Calculated properties

crystal	space group	case	experiment	method	remark	result
Ti7VSi8	Pmmm	-	-	r2SCAN-L	-	DOS within ~0.4 eV of EF 0.617 states/eV per atom
ordered Ba0.5Sr0.5F(11-20)	R-3m, No. 166	11.0-Å-thick slab	-	HSE06 hybrid DFT	-	work function Φ 2.1 eV
karrooite (MgTi2O5)	Cmcm, No. 63	point defect Ca_Ti, site fraction 1/12	undoped MgTi2O5 (Cmcm): band gap 3.6 eV (298 K)	HSE06 hybrid DFT	doubtful	calculated width of the largest electronic gap close to EF 2.109 eV
CaLa3Te4	P63/mmc, No. 194	neutral point defect V_La (site 2 of 2), supercell of 64 atoms	-	DFT (PBEsol)	-	DOS within ~0.4 eV of EF 0.545 states/eV per atom
CsO3Cl	R3m	-	-	HSE06@PBE	-	calculated Eg^dir 6.980 eV
Al2PN	P4/mmm, No. 123	-	-	DFT (PBEsol)	-	DOS within ~0.4 eV of EF 0.180 states/eV per atom; ΔH_mix relative to AlN (Fm-3m) and AlP (Fm-3m) 609.4 meV per atom
Hf2Ge	I4/mcm, No. 140	-	-	r2SCAN meta-GGA	doubtful	DOS within ~0.4 eV of EF 0.348 states/eV per atom
Pd5Zn4Al(110)	P4/mmm, No. 123	4.4-Å-thick slab	-	PET-OMat-S (machine-learned potential)	-	surface energy per unit area 1.1 J m-2
Ac2SeTeH2	P-3m1, No. 164	-	-	DFT (PBEsol)	-	volume per atom 23 A^3/atom
WMoGeSi3	P4/mmm	Ta substituting for W (next to 2 Ge and 8 Si), 1 in 8	-	HISS	-	DOS within ~0.4 eV of EF 0.110 states/eV per atom
MgLaRhSi2(100)	I-4m2, No. 119	8.2-Å-thick slab	-	PET-OMat-S (machine-learned potential)	-	surface energy per unit area 1.2 J m-2
PtS	P42/m	Bi substituting for Pt (site 1 of 3), 6.25% Bi	undoped PtS (P42/mmc): optical gap 0.8 eV (300 K, direct)	TASK	-	calculated width of the largest electronic gap close to EF 0.354 eV; calculated energy separation between the highest filled and lowest empty states 0.000 eV
HfZrTi6N8	Fmmm	-	-	DFT-LDA	doubtful: it includes the strain energy of another functional's geometry	enthalpy of formation -2.1 eV per atom
Mn4Co3	R-3, No. 148	point defect Mg_Mn (next to 6 Co and 2 Mn), site fraction 1/16	-	r2SCAN meta-GGA	-	substitutional energy 0.9 eV
Ca4In2O	I41/amd, No. 141	-	-	vdW-DF-cx	-	DOS within ~0.4 eV of EF 0.339 states/eV per atom
monoclinic wolframite ScNbO4(110)	-	11.0-Å-thick slab	bulk ScNbO4 (monoclinic wolframite-type, P2/c): band gap 4.8 eV (powder, UV-vis diffuse reflectance)	GAM	-	calculated Eg^dir 3.024 eV